First-principles data

Q: What does DFT-PBE give for LaSi₂NbO₈ (I-4m2) (remark: doubtful: it includes the strain energy of another functional's geometry)?
A: The energy of formation is -2.79 eV per atom.

Q: What does HSE06@PBE give for a (001)-oriented MgO surface (Fm-3m) (thickness t = 8.4 Å)?
A: The calculated smallest direct gap is 5.159 eV.
In experiments on bulk MgO (rock salt, Fm-3m), the band gap is 7.7 eV.

Task: estimate the SevenNet-0 (machine-learned potential) result for Co2CuAu3In6 (P2/m).
Answer: transverse speed of sound in a polycrystal 1.325 km/s and elastic Debye temperature 162.7 K

Q: What does DFT-PBE give for the (100) surface of FeNiB2 (Pmn21) (6.1 Å film) (remark: doubtful)?
A: The work function is 5.07 eV.

Q: What does DFT-PBE give for a (001)-oriented CoB surface (Pnma) (thickness t = 3.9 Å)?
A: The mean distance to the nearest neighbour is 1.861 Å, the distance between the film's outermost nuclei is 2.652 Å and the shortest distance between two atoms is 1.736 Å.

Task: estimate the DFT-PBEsol result for a neutral P-site vacancy (V_P) in NbPO₅ (P4/nmm) (periodic cell with 28 atoms).
Answer: net spin moment of the cell 5 μB and largest spin moment on one atom 0.861 μB

Q: What does DFT-PBE give for a neutral Mo vacancy in WMoN2 (P63/mmc) (32-atom cell)?
A: The density of states within about 0.4 eV of the Fermi level is 0.373 states/eV per atom.

Task: estimate the DFT-PBEsol result for Pb₂Sn₂Te₃Se (I4/mmm) (remark: doubtful: the cell and its end members may not have kept one structure).
Answer: energy of mixing from PbSnTe2 and PbSnSe2 in the P4/mmm structure 23.17 meV/atom

Q: What does DFT-r2SCAN give for B on the Si site (B_Si) (site 2 of 2) in SnSi₂N₄ (P2₁/m) (1 out of 8)?
A: The substitution energy is 3.40 eV.

Task: estimate the HSE03 result for a neutral Ga-site vacancy (V_Ga) in wurtzite GaP (periodic cell with 36 atoms).
Answer: calculated widest gap near the Fermi level 1.163 eV, calculated gap between filled and empty levels 0.105 eV, net spin moment of the cell 3 μB and largest spin moment on one atom 0.271 μB
Experimentally, GaP (P63mc) has a band gap of 2.19 eV (nanostructure, film, 10 K, photoluminescence excitation).

Q: What does DFT-PBE give for a neutral Sn-on-Mg antisite in a sheet of SnMgTiTe4 (28-atom cell, from the pure elements)?
A: The defect formation energy is 0.61 eV.

Task: estimate the DFT-PBE result for NaLi₇HfO₆ (P1).
Answer: hole mass (harmonic mean over directions) 2.420 m_e and energy of mixing from Li8HfO6 and Na8HfO6 in the R-3 structure 37.04 meV/atom

Task: estimate the DFT-PBEsol result for a sheet of In₃Te₂S.
Answer: calculated band gap 1.75 eV

Q: What does DFT (LDA) give for ZrBr₄ (P2/c)?
A: The calculated band gap is 2.47 eV.

Q: What does DFT-PBE give for SnGe (P-6m2)?
A: The density of states within about 0.2 eV of the Fermi level is 0.038 states/eV per atom.

Task: estimate the DFT-PBE result for a (11-20)-oriented TlAlPAs surface (P3m1) (thickness t = 12.3 Å).
Answer: electron affinity 4.25 eV

Q: What does DFT-r2SCAN give for a neutral N interstitial in YSc3AlN5 (R3m) (30-atom cell, from the pure elements)?
A: The defect formation energy is 2.85 eV.

Q: What does WC give for Ag on the Zn site (Ag_Zn) in Mg₅Zn (P2/m) (1 out of 4)?
A: The density of states within about 0.4 eV of the Fermi level is 0.353 states/eV per atom.

Q: What does DFT-r2SCAN give for rutile VO2 (P42/mnm)?
A: The density of states within about 0.2 eV of the Fermi level is 0.431 states/eV per atom, the spin polarisation near the Fermi level is 100 % and the largest spin moment on one atom is 1.107 μB.

Q: What does DFT-PBEsol give for a (100)-oriented Sr₂HfRuO₆ surface (I4/m) (thickness t = 11.2 Å)?
A: The mean distance to the nearest neighbour is 2.064 Å, the distance between the film's outermost nuclei is 10.53 Å and the shortest distance between two atoms is 1.817 Å.

Q: What does DFT (LDA) give for a (100)-oriented Ga₃Al₂P₂As₃ surface (Imm2) (thickness t = 4.0 Å)?
A: The ionization potential is 5.62 eV.

Q: What does SevenNet-l3i5 (machine-learned potential) give for Ag2AlGaAs2I2 (C2)?
A: The volume is 29.5 Å³ per atom.

Task: estimate the DFT-HSE06 result for S on the I site (S_I) in a sheet of CdI₂ (4.17% S-doped, at an in-plane biaxial strain of +1%).
Answer: ionization potential 6.98 eV

Q: What does rev-vdW-DF2 give for Ru₂Cl₃Br₃ (Amm2) (remark: doubtful)?
A: The density of states within about 0.4 eV of the Fermi level is 0.572 states/eV per atom.